First-principles data

* HfNiGe₂ in Pmc2₁: DFT (PBE) lowest optical phonon at the zone centre (negative if imaginary) 53.60 cm⁻¹
* α-TeO₂, (100)-plane biaxial strain: -1.5%: DFT (PBEsol) volume 14.2 Å³/atom [expt.: unstrained TeO2 (P41212): volume 14.66 Å³/atom (diffraction)]
* ordered InGa₀.₅Al₀.₅O₃ in R3, under uniaxial strain of +1.2% in the [11̄00] direction: DFT (PBE) lattice constant a 5.306 Å, lattice constant c 13.76 Å, density 6.324 g/cm³, mean distance to the nearest neighbour 1.976 Å, shortest distance from Al to its first shell of neighbours 1.901 Å, longest distance from Al to its first shell of neighbours 2.042 Å
* ordered Zr₀.₂₅Ti₀.₇₅Si in Cmc2₁: rSCAN density of states within about 0.4 eV of the Fermi level 0.358 states/eV per atom
* Y₂GeSiO₇ in Cm: DFT (PBE) (remark: doubtful) hole mass (harmonic mean over directions) 3.095 m_e
* SnPb₃ in P4̄m2: PET-MAD-S 1.6 (machine-learned potential) lowest optical phonon at the zone centre (negative if imaginary) 11.35 cm⁻¹
* GaSb₃N₄ in P4̄3m: DFT (PBEsol) volume 16.4 Å³/atom
* Mn in Im3̄m: r2SCAN meta-GGA elastic constant C44 138.4 GPa, Poisson's ratio (Hill average) 0.360 [expt.: Mn (I-43m): Poisson's ratio 0.24 (polycrystal, derived from measured elastic moduli)]
* AgGaB₄C₄ in P2/m: DFT (PBE) volume 10.6 Å³/atom
* Ti₃Mn₃Sn₂ in P6̄m2: DFT (PBE) formation energy -0.08 eV/atom
* perovskite LaScO₃, (001)-plane biaxial strain: -2%: DFT (PBEsol) electron effective mass 1.14 m_e
* LaO in R3m: DFT (PBE) density 5.656 g/cm³, mean distance to the nearest neighbour 2.452 Å, lattice constant a 4.006 Å, lattice constant c 9.815 Å, mean distance from the La site to its 4 nearest neighbours 2.453 Å